Calculated properties

Q: What does HSE06@PBE give for MgCdZn2Se4 in Amm2?
A: The computed minimum direct energy gap is 2.202 eV.

Task: estimate the DFT (PBEsol) result for GeO₄Sn in P2/c, No. 13 (-3.6% (100) biaxial strain).
Answer: static relative permittivity 14.6

Q: What does DFT (PBEsol) give for W3C in Pnma (on the lattice of Cr3C)?
A: The computed VBM–CBM gap is 0.00 eV.

Task: estimate the rev-vdW-DF2 result for KO₆SeTe in Imma, No. 74.
Answer: computed VBM–CBM gap 0.00 eV

Task: estimate the hybrid DFT (HSE06) result for HgSe₂Zn in P3m1, No. 156 (pressure: 1.5 GPa).
Answer: computed VBM–CBM gap 0.66 eV

Q: What does MACE-MPA-0 (machine-learned potential) give for L12 Pd₃Ti?
A: The V/N is 15.1 Å^3/atom.
In experiments on it, the volume is 13.94 Å³/atom (diffraction).

Q: What does rSCAN give for Ir₂NiPtSi₄ in Pm, No. 6 (remark: doubtful: it includes the strain energy of another functional's geometry)?
A: The E_form is -0.67 eV atom⁻¹.

Q: What does WC give for HfSi₂Zr in P2₁/m, No. 11?
A: The V/N is 17.1 Å^3/atom.

Task: estimate the PET-OMat-S (machine-learned potential) result for MnTe in Fm3̄m, No. 225 (pressure: 3 GPa).
Answer: relative enthalpy ΔH (vs. zincblende) -155.7 meV atom⁻¹

Task: estimate the DFT (r2SCAN) result for half-Heusler CdCuSb.
Answer: N(E) within ~0.2 eV of E_F 0.282 states/eV per atom and mean magnitude of the group velocity on the Fermi surface 8.362 10⁵ m/s

Task: estimate the DFT (LDA) result for NbS₈V₂W in P6̄m2, No. 187 (ferromagnetic (0001) planes stacked antiferromagnetically).
Answer: N(E) within ~0.4 eV of E_F 0.557 states/eV per atom and largest atomic spin magnetic moment 0.006 μB

Task: estimate the MACE-MPA-0+D3(BJ) (machine-learned potential) result for ClI₃In₄ in P3m1, No. 156.
Answer: lowest optical-branch frequency at the BZ center (negative for an imaginary mode) 16.71 cm⁻¹

Task: estimate the DFT (LDA) result for SiTi in Cmmm, No. 65.
Answer: lowest optical-branch frequency at the BZ center (negative for an imaginary mode) 152.3 cm⁻¹

Task: estimate the DFT (PBEsol) result for AlGaN₂ in R3̄m, No. 166 (fixed ScGaN₂ cell).
Answer: lowest optical-branch frequency at the BZ center (negative for an imaginary mode) 64.64 cm⁻¹, mean electronic dielectric constant ε_∞ 7.739 and orientationally averaged refractive index in the long-wavelength limit 2.782
Experimentally, Al0.5Ga0.5N (alloy, P63mc) has an electronic permittivity of 4.4 (film, in the basal plane, infrared ellipsometry).

Task: estimate the SevenNet-l3i5 (machine-learned potential) result for GeNi₂Pd₂Si₃ in Pm, No. 6.
Answer: V/N 14.0 Å^3/atom

Task: estimate the LAK result for O₃SrZr in Amm2, No. 38.
Answer: relative total energy (Pm3̄m phase taken as zero) -1.89 meV atom⁻¹

Task: estimate the RPBE result for AlGaIn₂O₆ in P6̄m2, No. 187 (fixed Sc₂GaAlO₆ cell).
Answer: electron effective mass m* 0.27 mₑ

Q: What does revPBE give for CrN₄Ti₂W in P3̄m1, No. 164 (remark: not the ground state)?
A: The N(E) within ~0.2 eV of E_F is 0.423 states/eV per atom, the DOS spin polarization near E_F is -12.87 % and the largest atomic spin magnetic moment is 1.780 μB.

Q: What does PET-OMAD-S+D3(BJ) (machine-learned potential) give for Bi₆Se₅Te in P3m1, No. 156 (-0.5% (0001) biaxial strain)?
A: The E(ε) − E(0) is 0.187 meV atom⁻¹ and the mean in-plane stress (negative in compression) is -0.224 GPa.

Task: estimate the DFT (PBEsol) result for AlBi₂FeO₆ in R3, No. 146 (remark: doubtful).
Answer: hole conductivity effective mass (directional harmonic mean) 4.454 mₑ

Q: What does DFT (PBEsol) give for Bi-IV (+0.5% (100) biaxial strain)?
A: The N(E) within ~0.2 eV of E_F is 0.559 states/eV per atom and the mean in-plane stress (negative in compression) is 0.362 GPa.

Task: estimate the PET-OMat-S (machine-learned potential) result for Ti₃W in P2/m, No. 10.
Answer: E_form 0.00 eV atom⁻¹

Task: estimate the PBE+D3(BJ) result for Bi₄CaCd₄Sr in P2/m, No. 10 (remark: doubtful: the average over energy may be far from the value at the Fermi level itself, and can even change the other way).
Answer: N(E) within ~0.2 eV of E_F 0.050 states/eV per atom

Task: estimate the GFN1-xTB (tight binding) result for NbMoS4 in R3m (+0.8% uniaxial strain along [1-100]).
Answer: N(E) within ~0.2 eV of E_F 0.751 states/eV per atom, E(ε) − E(0) 0.446 meV atom⁻¹ and σ_uniaxial (tensile > 0) 0.936 GPa